DFT results

- silver copper nitride (AgCuN) (P-6m2): DFT (PBEsol) formation energy 0.57 eV per atom
- scandium aluminum oxide (ScAlO3) (I4/mcm): SCAN volume 9.3 Å³ per atom [experimental value: ScAlO3 (Pnma): volume 9.30 Å³/atom (diffraction)]
- W3Ta2CN4 (P-6m2), +2% biaxial strain in the (11-20) plane: DFT (PBE) density of states within about 0.2 eV of the Fermi level 0.392 states/eV per atom
- cadmium zinc sulfide (CdZn2S3) (R3), +1% biaxial strain in the (0001) plane: PET-MAD-S 1.6 (machine-learned potential) volume 21.7 Å³ per atom
- HfGe4SiN8 (C2/m), -2.25% uniaxial strain along [001]: HSE06@PBE calculated smallest direct gap 2.227 eV
- Cs2FBr (P4/mmm): PET-MAD-S 1.6 (machine-learned potential) formation energy -2.42 eV per atom
- HfCs4GeCl12 (R-3m): DFT (LDA) calculated smallest direct gap 2.399 eV
- Mn-Au-Al compound MnAuAl4 (I422), +1.5% uniaxial strain along [001], other dimensions held: DFT (PBE) density of states within about 0.2 eV of the Fermi level 0.419 states/eV per atom, spin polarisation near the Fermi level 9.87 %, largest spin moment on one atom 2.161 μB, uniaxial stress, positive in tension 2.179 GPa
- yttrium lutetium tantalum oxide (YLuTa2O8) (C2), -1.2% biaxial strain in the (001) plane: DFT (r2SCAN) mean electron effective mass 1.53 electron masses
- Ga2TeS (P-6m2): hybrid DFT (HSE06) calculated smallest direct gap 0.680 eV
- Mn2PdZn (P4/mmm), -1.2% biaxial strain in the (001) plane: DFT (PBE) (remark: not the ground state) volume 14.6 Å³ per atom
- cesium oxide (Cs2O) (Pnma): SevenNet-l3i5+D3(BJ) (machine-learned potential) formation energy -1.03 eV per atom [experimental value: Cs2O (R-3m): formation enthalpy -345.9 kJ/mol, or -1.195 eV/atom (298 K, thermochemical tables)]
- Mn-Al compound MnAl (Pm-3m): PET-OMat-S (machine-learned potential) (remark: doubtful: the cell is unstable against strain in DFT) elastic constant C11 149.1 GPa, elastic constant C12 149.4 GPa, elastic constant C44 118.5 GPa
- manganese cobalt fluoride (MnCoF4) (Cmmm), +0.8% uniaxial strain along [100]: DFT (PBEsol) density of states at the Fermi level 0.312 states/eV per atom, spin polarisation near the Fermi level 100 %, largest spin moment on one atom 4.481 μB, energy relative to the unstrained cell 0.116 meV/atom, uniaxial stress, positive in tension 1.082 GPa
- gallium aluminum oxide (GaAlO3) (R3c): mBJ hole mass (harmonic mean over directions) 1.706 m_e
- NbWS2Se2 (P-6m2): PBE+D3(BJ) volume 19.2 Å³ per atom